According to r2SCAN meta-GGA, EuNi₃ (#166) has a DOS within ~0.2 eV of E_F of 2.210 states/eV per atom, a ⟨v_F⟩ of 1.234 10⁵ m/s, a spin polarization around the Fermi energy of 79.90 %, a Hill-averaged shear modulus G_H of 37.32 GPa, an E_Hill of 97.19 GPa and an elastic tensor component C11 of 199.4 GPa.
According to DFT (PBEsol), BaSrPBr (#160) has an effective mass of electrons of 0.59 mₑ.
At the MACE-MPA-0 (machine-learned potential) level, Pd2PtSn4 (C2/m) shows a heat of formation of -0.49 eV/atom.
According to DFT (PBEsol), CdInGaSe₂Te₂ (#5) has a transverse acoustic velocity v_T in polycrystalline form of 1.679 km/s and a Debye temperature derived from elastic moduli of 178.8 K.
According to DFT (PBEsol), VP₂ (#12) (remark: without LO-TO splitting) has a highest optical phonon frequency at Γ of 460 cm^-1.
According to r2SCAN+rVV10, Ge₂S₂SeTe (#156) has an atomic volume of 22.5 A^3/atom.
At the DFT-LDA level, BaGaAs (#156) shows an atomic volume of 26.8 A^3/atom.
At the SevenNet-0 (machine-learned potential) level, wurtz-stannite Cu₂CdSiS₄ (uniaxial strain ε = -1.5% along [010]) shows an energy difference ΔE with respect to the unstrained lattice of 0.809 meV atom⁻¹ and a σ (uniaxial, tension positive) of -0.885 GPa.
According to r2SCAN meta-GGA, rhombohedral BaTiO₃ (uniaxial strain ε = +2.25% along [112̄0]) (remark: doubtful: two programs disagree under PBEsol) has a static dielectric constant κ of 97.1. Experiment gives unstrained BaTiO3 (trigonal perovskite, R3m) a static permittivity of 500 (173 to 203 K, approximate, below 100 MHz).
At the DFT (PBEsol) level, Ti₃NbSi₂ (#65) shows a softest optical mode frequency at q = 0 (negative if unstable) of 164.9 cm^-1, a λ of 0.474 and an average distance an electron travels between collisions at 300 K of 2.987 nm.
According to SevenNet-0 (machine-learned potential), LiSr2CuO4 (P4/mmm) (on the lattice of LiSr2AgO4) (remark: without LO-TO splitting) has a highest optical phonon frequency at Γ of 455 cm^-1.
At the DFT-LDA level, SiP (P-3m1) shows an atomic volume of 19.4 A^3/atom. Measurements on SiP (Cmc21) find a volume of 20.64 Å³/atom (293 K, diffraction).
At the HSE06 hybrid DFT level, VWP₂ (#26) shows a calculated energy gap of 0.00 eV.
At the DFT (PBEsol) level, Mo₄ZnInC₂ (#187) shows an electron-phonon resistivity at 300 K of 26.5 micro-ohm cm.
According to r2SCAN meta-GGA, LiBaP (#194) has a heat of formation of -1.11 eV/atom.
At the DFT-LDA level, Sr₂MnO₃ (#71) (remark: doubtful: it includes the strain energy of another functional's geometry) shows a heat of formation of -2.83 eV/atom.